Computed values

formula & symmetry & system & lab value & theory & result \\
\hline
rhombohedral RbK2LaCl6 & R3, No. 146 & +1.5% uniaxial strain parallel to [0001] & - & DFT-r2SCAN & lattice parameter along the a axis 7.801 Å; volumetric mass density 2.358 g/cm^3; avg. NN distance r$_{NN}$ 2.911 Å; shortest Cl nearest-neighbour distance 2.806 Å; distance from Cl to its farthest first-shell neighbor 3.225 Å; ⟨ε$_⊥$⟩ -0.441 % \\
orthorhombic Ge$_2$LaMn$_2$N & Cmmm & (001) in-plane biaxial strain of +2% & - & DFT-PBEsol & lattice parameter along the a axis 5.759 Å; length of lattice vector b 5.769 Å; lattice parameter c 5.447 Å; volumetric mass density 7.488 g/cm^3; avg. NN distance r$_{NN}$ 2.303 Å; shortest La nearest-neighbour distance 2.724 Å \\
cubic platinum pernitride (PtN$_2$) & Pa$\bar{3}$ & - & a = 4.804 Å (synchrotron X-ray diffraction) & DFT-HSE06 & lattice parameter along the a axis 4.783 Å; volumetric mass density 13.54 g/cm^3; avg. NN distance r$_{NN}$ 1.632 Å; average nearest-neighbor distance for nitrogen atoms 1.414 Å \\
antiperovskite BiCa$_3$N & - & - & a = 4.888 Å (powder X-ray diffraction) & DFT-r2SCAN & lattice parameter along the a axis 4.895 Å; volumetric mass density 4.860 g/cm^3; avg. NN distance r$_{NN}$ 2.650 Å; average nearest-neighbor distance around Ca (CN = 2) 2.447 Å \\
tetragonal B$_3$N$_2$P & I$\bar{4}$m2 & at 6 GPa & - & DFT-r2SCAN & lattice parameter along the a axis 2.765 Å; lattice parameter c 11.79 Å; volumetric mass density 3.369 g/cm^3; avg. NN distance r$_{NN}$ 1.664 Å; shortest P nearest-neighbour distance 1.852 Å; distance from P to its farthest first-shell neighbor 1.852 Å \\
hexagonal zirconium iridium phosphide (ZrIrP) & P$\bar{6}$2m & - & - & DFT-PBEsol & lattice parameter along the a axis 6.375 Å; lattice parameter c 3.879 Å; volumetric mass density 11.47 g/cm^3; avg. NN distance r$_{NN}$ 2.495 Å \\
trigonal cesium sodium molybdenum chloride (CsNaMoCl$_6$) & P312 & (0001) in-plane biaxial strain of -2.4% & - & DFT-r2SCAN & lattice parameter along the a axis 6.666 Å; lattice parameter c 7.815 Å; volumetric mass density 2.565 g/cm^3; avg. NN distance r$_{NN}$ 2.550 Å; shortest Na nearest-neighbour distance 2.738 Å; distance from Na to its farthest first-shell neighbor 2.738 Å \\
tetragonal Ba$_2$I$_2$MgS$_2$ & I4/mmm & - & - & DFT-r2SCAN & lattice parameter along the a axis 5.012 Å; lattice parameter c 17.92 Å; volumetric mass density 4.550 g/cm^3; avg. NN distance r$_{NN}$ 2.915 Å \\
trigonal ordered SnSi$_{1.5}$Ge$_{0.5}$C$_2$ & P3m1 & uniaxial [11$\bar{2}$0] strain of -0.5% & - & DFT-r2SCAN & lattice parameter along the a axis 3.418 Å; lattice parameter c 14.34 Å; volumetric mass density 5.081 g/cm^3; avg. NN distance r$_{NN}$ 2.023 Å; shortest Ge nearest-neighbour distance 2.259 Å; distance from Ge to its farthest first-shell neighbor 2.365 Å \\
rhombohedral Ga$_5$In$_2$P$_3$Sb$_4$ & R3m & - & - & DFT-r2SCAN & lattice parameter along the a axis 4.226 Å; lattice parameter c 72.42 Å; volumetric mass density 5.152 g/cm^3; avg. NN distance r$_{NN}$ 2.533 Å \\
monoclinic indium(III) oxide (In$_2$O$_3$) & C2/m & - & In2O3 (cubic, Ia-3): density 7.18 g/cm³ (298 K) & DFT-HSE06 & lattice parameter along the a axis 13.69 Å; length of lattice vector b 3.292 Å; lattice parameter c 8.283 Å; volumetric mass density 7.574 g/cm^3; avg. NN distance r$_{NN}$ 2.128 Å; lattice angle β of the conventional cell 101.8 ° \\
Fr2NbSeBr5 & I4mm & - & - & DFT-HSE06 & lattice parameter along the a axis 7.826 Å; lattice parameter c 11.35 Å; volumetric mass density 4.863 g/cm^3; avg. NN distance r$_{NN}$ 2.837 Å \\
monoclinic cesium rubidium iridium sulfide (CsRb$_2$Ir$_3$S$_6$) & Cm & (001) in-plane biaxial strain of -1% & - & DFT-HSE06 & lattice parameter along the a axis 6.364 Å; length of lattice vector b 11.02 Å; lattice parameter c 7.569 Å; volumetric mass density 6.991 g/cm^3; avg. NN distance r$_{NN}$ 2.601 Å; shortest Ir nearest-neighbour distance 2.377 Å \\
tetragonal magnesium indium aluminum selenide (MgInAlSe$_4$) & I$\bar{4}$ & - & - & DFT-r2SCAN & lattice parameter along the a axis 5.929 Å; lattice parameter c 10.94 Å; volumetric mass density 4.160 g/cm^3; avg. NN distance r$_{NN}$ 2.453 Å; shortest In nearest-neighbour distance 2.602 Å; distance from In to its farthest first-shell neighbor 2.602 Å \\
tetragonal AlAsB$_2$P$_2$ & I$\bar{4}$m2 & (001) in-plane biaxial strain of -1% & - & DFT-r2SCAN & lattice parameter along the a axis 3.416 Å; lattice parameter c 15.30 Å; volumetric mass density 3.451 g/cm^3; avg. NN distance r$_{NN}$ 2.078 Å; shortest Al nearest-neighbour distance 2.300 Å; distance from Al to its farthest first-shell neighbor 2.300 Å \\
hexagonal GeMn$_3$ & P6$_3$/mmc & - & a = 5.347 Å (D0_19, composition Mn3.4Ge) & DFT-r2SCAN & lattice parameter along the a axis 5.452 Å; lattice parameter c 4.384 Å; volumetric mass density 6.989 g/cm^3; avg. NN distance r$_{NN}$ 2.687 Å; shortest Ge nearest-neighbour distance 2.687 Å; distance from Ge to its farthest first-shell neighbor 2.726 Å \\